{"compound": "Li2SiSe3", "space_group": "Imm2", "method": "AM05", "hole mass (harmonic mean over directions) [m_e]": 0.867}
{"compound": "CuTiZr2", "space_group": "P42/mmc", "method": "GGA-PBEsol", "elastic constant C33 [GPa]": 200.7, "elastic constant C44 [GPa]": 27.74, "Poisson's ratio (Hill average)": 0.340, "longitudinal speed of sound in a polycrystal [km/s]": 5.007, "transverse speed of sound in a polycrystal [km/s]": 2.466, "elastic Debye temperature [K]": 314.9}
{"compound": "Nb2Cu4TlKS8", "space_group": "Pm", "system": "(100) biaxial strain, ε = -2%", "method": "r²SCAN", "lowest optical phonon at the zone centre (negative if imaginary) [cm⁻¹]": 10.44, "mean electronic relative permittivity": 5.938, "long-wavelength refractive index (mean over directions)": 2.437}
{"compound": "TiHf2SiC4", "space_group": "P3m1", "method": "HSE06", "calculated band gap [eV]": 1.58}
{"compound": "Ga2Al3P5", "space_group": "Imm2", "system": "on the lattice of Ga2Al3As5", "method": "r²SCAN", "mean distance to the nearest neighbour [Å]": 2.454, "mean distance from the P site to its 4 nearest neighbours [Å]": 2.457}
{"compound": "Zn2SrF6", "space_group": "P-31m", "method": "optB88-vdW", "volume [Å³ per atom]": 14.4}
{"compound": "SnSe", "space_group": "R-3m", "method": "LDA", "lowest optical phonon at the zone centre (negative if imaginary) [cm⁻¹]": 60.78}
{"compound": "tetragonal VLaO4", "space_group": "I41/amd", "method": "HSE06+BSE", "remark": "doubtful", "binding energy of the lowest direct exciton [eV]": 1.065, "energy of the lowest bright exciton [eV]": 3.993, "refractive index at 589 nm with excitons": 2.087}
{"compound": "AgMgRbTe2", "space_group": "I-4m2", "system": "uniaxial strain ∥ [001]: +0.5%", "method": "mBEEF", "calculated smallest direct gap [eV]": 2.138}
{"compound": "Cd2PbTe3", "space_group": "Pmn21", "method": "SCAN+rVV10", "calculated smallest direct gap [eV]": 1.536}
{"compound": "AlAgS2", "space_group": "Pna21", "system": "at 4 gigapascals", "method": "r²SCAN", "volume [Å³ per atom]": 20.2, "experimental value": "AlAgS2 (P3m1) at ambient pressure: volume 18.14 Å³/atom (diffraction)"}
{"compound": "Ni5Ti", "space_group": "Cmmm", "system": "uniaxial [001] strain of -3%, laterally clamped", "method": "r²SCAN", "mean distance to the nearest neighbour [Å]": 2.447, "shortest distance from Ni to its first shell of neighbours [Å]": 2.436, "longest distance from Ni to its first shell of neighbours [Å]": 2.520}
{"compound": "Na4RaP2", "space_group": "R-3m", "system": "-3% uniaxial strain along [1-100], other dimensions held", "method": "r2SCAN+D3(BJ)+SOC", "energy relative to the unstrained cell [meV/atom]": 5.489, "uniaxial stress, positive in tension [GPa]": -2.387}
{"compound": "V2MgF6", "space_group": "C2/m", "method": "PBEsol+DMFT", "remark": "not the ground state", "calculated band gap [eV]": 4.66}
{"compound": "Cd2Mg2SSe2Te", "space_group": "Amm2", "method": "PET-OMat-S (machine-learned potential)", "bulk modulus [GPa]": 43}
{"compound": "Sn2Co2Ni", "space_group": "P-6m2", "method": "HSE12", "remark": "not the ground state", "net moment [μB per atom]": 0.76}